Calculated properties

At the HISS level, CoGeTa (space group #129) (-0.75% axial strain in the [001] direction) shows a computed energy gap of 0.00 eV. At the GFN1-xTB (tight binding) level, B₄InP₅ (space group #44) (remark: doubtful: it relaxed to a cell whose proportions differ from the given one's by over 8%) shows a computed energy gap of 0.00 eV. According to GGA-PBEsol, BaNi2Si (space group R-3m) has a computed energy gap of 0.00 eV. At the HSE level, CsPRb₂ (space group #225) (in the unit cell of CsRb₂As) shows a computed energy gap of 1.24 eV. According to PBE0+SOC, O₆SnTiZn₂ (space group #146) has a computed energy gap of 5.30 eV. According to HSE, MgSe₂Zn (space group #160) ((0001) biaxial strain, ε = -1.5%) has a computed energy gap of 2.79 eV. According to GGA-PBEsol, Pd₅PtSn₂ (space group #139) has a computed energy gap of 0.00 eV. At the GGA-PBEsol level, rock-salt ZnO (space group Fm-3m) (-1% uniaxial strain along [111]) shows a computed energy gap of 0.82 eV. Experiment gives unstrained ZnO (P63mc) a band gap of 3.2 eV (bulk). At the HSE level, AlO₄V (space group #216) shows a computed energy gap of 5.07 eV. At the r²SCAN0 level, MgO₃Zn₂ (space group #71) shows a computed energy gap of 4.67 eV. In experiments on MgO3Zn2 (alloy, P63mc), the band gap is 3.99 eV (film, optical transmission). According to HSE, BCuHg₂S₂Se₂ (space group #31) has a computed energy gap of 1.23 eV. According to HSE, AlMg₃N₃ (space group #123) has a computed energy gap of 0.00 eV. At the DFT-LDA level, HfO2 (space group Pca21) (-2% biaxial strain in the (100) plane) shows a computed energy gap of 4.40 eV. As measured, unstrained HfO2 (monoclinic, P21/c) has a band gap of 5.8 eV. According to HISS, NNd₃Sr (space group #221) has a computed energy gap of 0.00 eV. According to HSE, MgCdZn3Te5 (space group R3m) has a computed energy gap of 2.00 eV. According to HSE, Bi₂RbS₄Tl (space group #5) (in the unit cell of CsRbBi₂S₄) has a computed energy gap of 2.25 eV. According to DFT-LDA, Sc4SbTe4 (space group C2/m) has a computed energy gap of 0.00 eV. According to M06-SX, CsCl-type AlIr ((110) biaxial strain, ε = +2.25%) has a computed energy gap of 0.00 eV. According to LAK, D022 Ni₃V (-0.8% axial strain in the [001] direction) has a computed energy gap of 0.00 eV. According to HSE, ScMnAu4 (space group P4/mmm) has a computed energy gap of 0.00 eV. At the M08-HX level, O₄SnTi (space group #119) shows a computed energy gap of 7.43 eV. At the DFT-LDA level, CoNiTiZn (space group #22) shows a computed energy gap of 0.00 eV. According to BLYP, Mo₃W₅ (space group #65) has a computed energy gap of 0.00 eV. According to HSE, RhIn2 (space group I4/mcm) has a computed energy gap of 0.00 eV.